[PBEsol] Au, Ca_Au center, doped with 1.85% calcium: unit cell dimension a = 4.092 Å, average distance from the dopant site to its 12 nearest neighbors = 2.929 Å, change in cell volume per atom = 0.732 %
[r2SCAN] La6RhTe2 (P31m): unit cell dimension a = 8.862 Å, length of lattice vector c = 4.079 Å
[PBEsol] cubic NbRhCo₄ (F-43m): unit cell dimension a = 6.596 Å
[r2SCAN] Ga6PAs5 (R3): unit cell dimension a = 6.872 Å, length of lattice vector c = 19.63 Å
[r2SCAN] monoclinic MgSn₅Te₆ (C2/m), Au_Sn center (site 2 of 3), 1 of 15 replaced: unit cell dimension a = 7.683 Å, unit-cell parameter b = 13.30 Å, length of lattice vector c = 7.686 Å, average distance from the dopant site to its 6 nearest neighbors = 3.041 Å, change in cell volume per atom = -2.007 %
[r2SCAN] trigonal HgZn₅Se₂Te₄ (P3), Bi_Se center (next to 4 Zn), doped with 16.7% bismuth: unit cell dimension a = 7.410 Å, length of lattice vector c = 7.073 Å, average distance from the dopant site to its 4 nearest neighbors = 2.647 Å, change in cell volume per atom = 1.538 %
[r2SCAN] cubic In₆Ga₂PtO₈ (Fm-3m), Tl_In center, 1 of 12 replaced: unit cell dimension a = 10.06 Å, average distance from the dopant site to its 5 nearest neighbors = 2.415 Å, change in cell volume per atom = 0.796 %
[r2SCAN] In4P2AsSb (I-4), Se substituting for As, 1 in 5: unit cell dimension a = 6.149 Å, length of lattice vector c = 12.22 Å, average distance from the dopant site to its 4 nearest neighbors = 2.782 Å, change in cell volume per atom = 1.111 %
[r2SCAN] Zr₃AlC₂ MAX phase, Sr_Zr center (6-fold site), 1 of 18 replaced: unit cell dimension a = 3.362 Å, length of lattice vector c = 20.12 Å, average distance from the dopant site to its 6 nearest neighbors = 2.573 Å, change in cell volume per atom = 2.538 %
[r2SCAN] hexagonal Mg₉Si₅ (P6₃/m), In_Mg center (4-fold site), 1 of 18 replaced: unit cell dimension a = 7.150 Å, length of lattice vector c = 12.34 Å, average distance from the dopant site to its 4 nearest neighbors = 2.755 Å, change in cell volume per atom = 0.707 %
[r2SCAN] tetragonal LaY₂In (I-4m2): unit cell dimension a = 4.822 Å, length of lattice vector c = 10.34 Å
[r2SCAN] tetragonal HfNi₂Si₂ (I4/mmm), Sn_Si center, 1 of 10 replaced: unit cell dimension a = 3.766 Å, length of lattice vector c = 9.727 Å, average distance from the dopant site to its 5 nearest neighbors = 2.457 Å, change in cell volume per atom = 3.418 %
[r2SCAN] monoclinic ordered Hf₀.₂₅Ti₀.₇₅Ge₀.₅Si₁.₅ (C2), Al_Ge center (10-fold site), 1 of 6 replaced: unit cell dimension a = 4.909 Å, unit-cell parameter b = 8.434 Å, length of lattice vector c = 8.687 Å, average distance from the dopant site to its 10 nearest neighbors = 2.733 Å, change in cell volume per atom = 0.158 %
[r2SCAN] tetragonal BaCuSe₂ (P4/nmm): unit cell dimension a = 4.641 Å, length of lattice vector c = 9.510 Å, crystallographic density Dx = 5.818 g/cc, average nearest-neighbour interatomic distance = 2.648 Å, shortest interatomic distance = 2.406 Å
[r2SCAN] full-Heusler FeCo₂Ge, As_Co center, 1 of 16 replaced: unit cell dimension a = 5.759 Å, average distance from the dopant site to its 8 nearest neighbors = 2.586 Å, change in cell volume per atom = 2.915 %
[r2SCAN] Mg3Ir2RhGa3 (P-62m): unit cell dimension a = 7.250 Å, length of lattice vector c = 3.056 Å, crystallographic density Dx = 9.185 g/cc, average nearest-neighbour interatomic distance = 2.639 Å, shortest interatomic distance = 2.592 Å
[r2SCAN] Ti2Pt9In (P4/mmm): unit cell dimension a = 3.950 Å, length of lattice vector c = 11.87 Å
[PBEsol] Ruddlesden-Popper Sr2TiO4 (I4/mmm): unit cell dimension a = 3.871 Å, length of lattice vector c = 12.49 Å; vs measured: a = 3.886, c = 12.592 Å (tetragonal layered perovskite, reference powder diffraction card, X-ray diffraction)
[PBEsol] hexagonal LiCoO₂ (P6₃/mmc): unit cell dimension a = 2.808 Å, length of lattice vector c = 9.516 Å, crystallographic density Dx = 5.003 g/cc, average nearest-neighbour interatomic distance = 1.961 Å, mean Co–neighbor distance (6 nearest neighbors) = 1.907 Å; vs measured: LiCoO2 (layered, R-3m): density 5.1 g/cm³ (theoretical density)
[r2SCAN] tetragonal Sc₄RuCu (P4/mmm): unit cell dimension a = 3.225 Å, length of lattice vector c = 11.58 Å, crystallographic density Dx = 4.751 g/cc, average nearest-neighbour interatomic distance = 2.765 Å, mean Cu–neighbor distance (8 nearest neighbors) = 2.786 Å
[r2SCAN] hexagonal SrPdAg₄ (P-6m2), Li_Pd center, 1 of 6 replaced: unit cell dimension a = 5.639 Å, length of lattice vector c = 4.560 Å, average distance from the dopant site to its 6 nearest neighbors = 2.801 Å, change in cell volume per atom = 0.488 %
[PBEsol] AuAgIn (I4mm), Mg substituting for In, 11.1% Mg: unit cell dimension a = 3.525 Å, length of lattice vector c = 8.864 Å, change in cell volume per atom = -0.790 %
[PBEsol] Fe3Al (Fm-3m): unit cell dimension a = 5.661 Å; vs measured: a = 5.792 Å (BiF3 type (D03))
[PBEsol] MnFe5CoNi5 (P4mm), Cr substituting for Fe (site 4 of 5), 20% Cr: unit cell dimension a = 2.443 Å, length of lattice vector c = 21.29 Å, average distance from the dopant site to its 12 nearest neighbors = 2.474 Å, change in cell volume per atom = -0.201 %
[PBEsol] tetragonal U₂Co₂Sn (P4/mbm): unit cell dimension a = 7.216 Å, length of lattice vector c = 3.343 Å, crystallographic density Dx = 13.60 g/cc, average nearest-neighbour interatomic distance = 2.672 Å, shortest interatomic distance = 2.639 Å; vs measured: a = 7.208 Å (X-ray diffraction)
[r2SCAN] monoclinic SrSO₃ (P2₁/m): unit cell dimension a = 4.432 Å, unit-cell parameter b = 5.274 Å, length of lattice vector c = 6.290 Å, crystallographic density Dx = 3.939 g/cc, average nearest-neighbour interatomic distance = 1.751 Å, conventional-cell β = 105.9 degrees; vs measured: SrSO3 (orthorhombic): density 3.9 g/cm³
[r²SCAN+D3(BJ)] monoclinic TiPt₃SSe₇ (Cm): unit cell dimension a = 23.36 Å, unit-cell parameter b = 3.651 Å, length of lattice vector c = 6.242 Å
[r2SCAN] D022 VAl₃ (I4/mmm), Ge_V center, 1 of 9 replaced: unit cell dimension a = 3.782 Å, length of lattice vector c = 8.232 Å, average distance from the dopant site to its 12 nearest neighbors = 2.811 Å, change in cell volume per atom = 1.903 %
[PBEsol] rhombohedral GeSb₂Te₄ (R-3m), biaxially strained by +1.5% in the ordered crystal's own (0001) plane: unit cell dimension a = 4.309 Å, length of lattice vector c = 38.10 Å; vs measured: unstrained GeSb2Te4 (R-3m): a = 4.25, c = 41 Å (selected-area electron diffraction)
[PBEsol] lacunar spinel Nb₄GaS₈: unit cell dimension a = 9.914 Å; vs measured: a = 9.987 Å (50 K, diffraction)
[r2SCAN] tetragonal ordered CdS₀.₇₅Se₀.₂₅ (P-4m2), Cl_S center (site 1 of 2), 1 of 12 replaced: unit cell dimension a = 4.234 Å, length of lattice vector c = 11.92 Å, average distance from the dopant site to its 4 nearest neighbors = 2.779 Å, change in cell volume per atom = 1.890 %
[r2SCAN] hexagonal CdTe, Si_Te center, 1 of 18 replaced: unit cell dimension a = 4.591 Å, length of lattice vector c = 7.615 Å, average distance from the dopant site to its 4 nearest neighbors = 2.583 Å, change in cell volume per atom = -1.513 %